Calculated properties

Calculations on the AgCuF5 (20-3) surface (#15) with r²SCAN (remark: may be polar) yield a surface energy γ of 0.61 J/m2.
With r2SCAN+rVV10, we obtain for SnGeSe2 (#14) a modulus of rigidity of 20 GPa and a tensile modulus of 48 GPa.
Calculations on K3HTe (#221) with r²SCAN yield an enthalpy of formation of -0.87 eV atom⁻¹.
Calculations on ZnTeO3 (zinc tellurite) (#62) with r²SCAN yield a calculated direct band gap of 3.78 eV.
Calculations on Hg2GaCl5 (P2/c) with HSE06 yield a calculated bandgap of 3.78 eV.
With Boltzmann equation in r2SCAN+U, we obtain for CdMn7In16O32 (P-43m) (temperature: 300, grain: 50) (remark: without scattering by spins) an orientation-averaged phonon thermal conductivity at T = 300 K from r²SCAN+U Boltzmann transport calculations of 15.64 W/mK, a lowest directional κL at 300 K (r2SCAN+U, phonon BTE) of 15.64 W/mK, a lattice thermal conductivity anisotropy κ_max/κ_min at 300 K (r2SCAN+U, BTE) of 1.00 and an average κ_lat (r2SCAN+U, 300 K, grain size 50 nm) of 4.1 W/mK.
With HSE06, we obtain for ZnGaGeN3 (#4) a calculated direct band gap of 2.92 eV and a calculated E_gap with SO coupling of 2.92 eV. Measurements on ZnGaGeN3 (alloy, P63mc) find a band gap of 3.03 eV (diffuse reflectance).
With r2SCAN+rVV10, we obtain for w-boron nitride (#186) a calculated direct band gap of 8.98 eV. As measured, BN (hexagonal (h-BN), P63/mmc) has a smallest direct gap of 6.4 eV (film, 300 K, photocurrent spectroscopy).
With r²SCAN, we obtain for Zr4BeB3N2 (#160) a bulk modulus of 229 GPa.
Calculations on Re2AgB3 (#164) with r2SCAN+rVV10, with independent particles yield a film k at 193 nm of 2.03, a Re(ñ) of the film at 193 nm of 2.16 and a film thickness required to reach an optical density of 3 at 193 nm of 52 nm.
With r²SCAN, we obtain for Mg2Mo3O8 (#186) a net magnetic moment μ of 0.00 μB per atom.
With HSE06, we obtain for CdInGaSnO6 (#146) a net magnetic moment μ of 0.00 μB per atom.
With r2SCAN+rVV10, we obtain for Cs2SnGeTe4 (P21/c) a calculated density of 4.98 g/cm3, an energy relative to competing phases of -5 meV/atom and a cohesive energy of the solid of 3.08 eV atom⁻¹.
With r²SCAN, we obtain for the MgHf2ZrN4 (001) surface (#139) a surface energy γ of 1.53 J/m2.
Calculations on Sc3Al5O12 (#230) with r²SCAN yield a calculated density of 3.86 g/cm3, an energy relative to competing phases of 27 meV/atom and a cohesive energy of the solid of 6.69 eV atom⁻¹.
With HSE06, we obtain for Mg6TiO8 (#225) a cell volume per atom of 10.0 Å³ per atom.
With r2SCAN, from the Fermi surface, we obtain for Hf2Zr6C3 (#166) an average plasma frequency of 2.99 eV.
With r2SCANh, we obtain for chalcopyrite zinc germanium phosphide (#122) a calculated direct band gap of 2.08 eV, a calculated E_gap with SO coupling of 1.91 eV, a calculated density of 4.18 g/cm3 and an energy relative to competing phases of -43 meV/atom. Experiment gives it a smallest direct gap of 2.37 eV (chalcopyrite, 300 K, A transition, pseudodirect material), a band gap of 2.2 eV (chalcopyrite, 298 K) and a density of 4.162 g/cm³ (single crystal).
Calculations on the wurtzite aluminum antimonide (21-30) surface with r2SCAN+rVV10 yield a surface energy γ of 0.70 J/m2.
Calculations on the BaPt2Au (0001) surface (#166) with r²SCAN yield a work function Φ of 1.75 eV.
Calculations on Ti4O6NF (#8) with r2SCAN+U yield a cell volume per atom of 10.8 Å³ per atom.
Calculations on SnP2O7 (P21/c) with r²SCAN yield an electron effective mass m* of 0.66 m₀.
Calculations on CdGa2GeAs4 (#17) with r2SCAN+rVV10 yield a calculated density of 5.46 g/cm3, an energy relative to competing phases of 32 meV/atom and a cohesive energy of the solid of 3.22 eV atom⁻¹.
With r²SCAN, we obtain for Gd2Ni2O7 (#227) (gap: HSE06, wavelength: 589, thickness: 500) a calculated EP at the smallest direct gap of 0.07 eV.
With PBEsol, we obtain for Na2Zn11Al6 (R-3m) (wavelength: 633, thickness: 10) a minimum plasma frequency over polarization directions of 4.64 eV, a second-largest principal plasma energy ħω_p as a fraction of the largest of 0.81, a reflectance (633 nm) of 82 %, a plasmonic figure of merit −ε′/ε″ at 633 nm of 1.18, a CIE 1976 lightness (L*) of 92 and a CIELAB red–green component of 0.00.
Calculations on Sc3ON (#70) with r²SCAN yield a modulus of rigidity of 86 GPa and a tensile modulus of 213 GPa.
Calculations on full-Heusler Ru2TiSn (start: HSE06) with G0W0@HSE06 with spin-orbit coupling yield a calculated bandgap of 0.41 eV.
With PBEsol, we obtain for GaBi (gallium bismuthide) (#129) (compare: elements) a volume V from the PBE functional revised for solids (PBEsol) of 26.41 Å³ per atom and a formation energy calculated with the PBEsol functional of 0.049 eV atom⁻¹.
Calculations on In3Sn (#221) with PBEsol yield an enthalpy of formation of 0.01 eV atom⁻¹.
With r²SCAN, we obtain for Hf2CoCuSn2 (#115) a calculated density of 10.44 g/cm3, an energy relative to competing phases of -68 meV/atom and a cohesive energy of the solid of 5.09 eV atom⁻¹.
Calculations on TaAu2 (P6/mmm) with r2SCAN+rVV10 yield a charge-current spin polarization Pj (majority spin positive) of 0.00 %, an RMS Fermi velocity vF,rms of 7.83 10⁵ m/s, a lowest Drude plasma frequency in any crystal direction of 3.27 eV, a resistivity–MFP product of 16.1 10⁻¹⁶ Ω m², a ρλ figure of merit along the optimum axis of 8.4 10⁻¹⁶ Ω m² and a worst-axis ρλ product of 29.8 10⁻¹⁶ Ω m².
Calculations on LiMgIrSn (#216) with r2SCAN+rVV10 yield a cell volume per atom of 16.0 Å³ per atom.